| crystal | symmetry | system | observed | functional | result |
|---|---|---|---|---|---|
| Al$_6$Sb$_5$As | P$\bar{6}$2m | - | - | OFR2 | heat of formation 0.0 eV/atom |
| A15 AuTa$_3$ | - | zirconium-for-tantalum substitution, substitution level 1/24 | - | PBEsol | substitution energy E$_{sub}$ -0.4 eV |
| Ti3Nb2Ru5 | P4/mmm | (101) surface, 12.0 Å film | - | HISS | density of electronic states g(E) within roughly 0.2 eV on either side of the Fermi level 0.213 states/eV per atom |
| CsNiCl3-type rubidium cobalt trichloride | - | - | ordered moment 3.19 μB (for Co, 1.5 K, neutron powder diffraction) | HSE06 | maximum local spin moment 2.710 μB |